First-principles data

According to WC, ordered CsMg$_{0.5}$Cd$_{0.5}$AgS$_{2}$ in C222 (remark: doubtful) has a hole conductivity effective mass (directional harmonic mean) of 1.003 m₀.
According to DFT (LDA), CoAuSn in I4/mmm has an electronic DOS in a window of about ±0.2 eV centered on the Fermi energy of 0.895 states/eV per atom.
According to DFT (PBEsol), ordered Si$_{0.5}$Ge$_{0.375}$Sn$_{0.125}$ in Pmm2 ((010)-plane biaxial strain: +1.5%) has a mean atomic volume of 23.2 Å3/atom.
At the DFT (LDA) level, RePtS$_{3}$Se in P3m1 (remark: doubtful: it includes the strain energy of another functional's geometry) shows a formation energy of -0.32 eV per atom.
According to DFT (r2SCAN), y-yttrium disilicate ((010)-plane biaxial strain: -0.5%) has a mean atomic volume of 12.8 Å3/atom. Experiment gives unstrained Y2Si2O7 (P21/m) a volume of 12.79 Å³/atom (diffraction).
According to r2SCAN+D3(BJ), In2AlGaSe6 in R3m (-1.5% uniaxial strain along [11-20]) has a hole conductivity effective mass (directional harmonic mean) of 0.682 m₀, an energy relative to the unstrained structure of 1.613 meV atom⁻¹ and an axial stress under uniaxial loading (tensile positive) of -1.337 GPa.
According to DFT (r2SCAN), Ni2Au3CuSn6 in P-31c has a mean atomic volume of 19.9 Å3/atom.
According to DFT (PBEsol), ScPd$_{2}$Ni in P4/mmm (alternating spin-up and spin-down (001) planes) has an electronic DOS in a window of about ±0.4 eV centered on the Fermi energy of 0.944 states/eV per atom, a highest spin moment of any atom of 0.000 μ_B and an energy with respect to the ferromagnetically initialized state of 0.31 meV per Ni atom.
According to hybrid DFT (HSE06), rock-salt vanadium nitride in Fm$\bar{3}$m (4 GPa) has an electronic DOS in a window of about ±0.2 eV centered on the Fermi energy of 0.600 states/eV per atom and an average Fermi velocity of 6.258 10⁵ m/s.
According to PET-OMat-S (machine-learned potential), PtNiCu3Al5 in Cm has a min. optical phonon freq. at Γ (imag. as negative) of 84.02 cm^-1.
At the B1WC level, Cd$_{4}$AsSe$_{2}$I in Ama2 (remark: doubtful: it includes the strain energy of another functional's geometry) shows an energy relative to the I$\bar{4}$2m ordering of 7.548 meV atom⁻¹.
At the DD-r2SCANH level, C$_{5}$FeO$_{5}$ in C2/c (4.5 GPa) shows a theoretical minimum direct energy gap of 6.224 eV.
At the DFT (r2SCAN) level, Cu$_{2}$MnAlO$_{4}$ in P$\bar{3}$m1 shows a magnetic moment of 0.50 Bohr magnetons per atom.
At the MS1 level, tetragonal zirconia (sheared by +1.5% between the [001] and [110] axes) shows an energy relative to the unstrained structure of 0.147 meV atom⁻¹ and a shear stress component of 0.258 GPa.
At the HSEsol level, ordered In$_{2}$Ga$_{0.5}$Al$_{0.5}$Pd in P$\bar{6}$m2 shows a theoretical bandgap energy of 0.00 eV.
According to hybrid DFT (HSE06), Zr$_{2}$SnS$_{4}$Te$_{2}$ in Cm has a theoretical bandgap energy of 0.00 eV.
According to r2SCAN+rVV10, Ir$_{3}$WO$_{8}$ in Immm has an electronic DOS in a window of about ±0.4 eV centered on the Fermi energy of 0.347 states/eV per atom, a spin polarisation near the Fermi level of 23.62 % and a highest spin moment of any atom of 0.366 μ_B.
According to PBEsol+SOC, NaCrSe2 in R-3m has a highest spin moment of any atom of 2.967 μ_B and a largest absolute orbital contribution to an atom's magnetic moment of 0.005 μ_B. When NaCrSe2 (R-3m) is measured, the ordered moment is 2.3 μB (for Cr, neutron diffraction).
According to PET-OMAD-S (machine-learned potential), MgGa$_{2}$SiAs$_{4}$ in Aem2 has a formation energy of -0.27 eV per atom.
At the DFT (r2SCAN) level, ordered InP$_{0.2}$Sb$_{0.8}$ in Cmmm (3 GPa) shows a longest Sb bond length in the first coordination shell of 3.597 Å and a ΔV/V$_{0}$ of -6.785 %.
According to hybrid DFT (HSE06), Al$_{2}$SSe$_{2}$ in Cc (-1% [001] uniaxial strain) has a longest Al bond length in the first coordination shell of 2.435 Å and a mean strain normal to the load axis of 0.236 %.
According to MS-B86bl, ScCrO$_{4}$ in I4$_{1}$/amd (relaxed from I41/amd) (remark: doubtful: it includes the strain energy of another functional's geometry) has a formation energy of -2.35 eV per atom.
At the hybrid DFT (HSE06) level, ScTi$_{3}$Bi$_{2}$P$_{2}$ in P3m1 (P3m1-type order, 26% pairs of dissimilar atoms) (remark: doubtful: it includes the strain energy of another functional's geometry) shows an E − E(P3m1 order, 24% unlike pairs) of -1.954 meV atom⁻¹.
According to DFT (r2SCAN), Ga2AlN2P in P3m1 (at 15 GPa) has a mean atomic volume of 12.6 Å3/atom.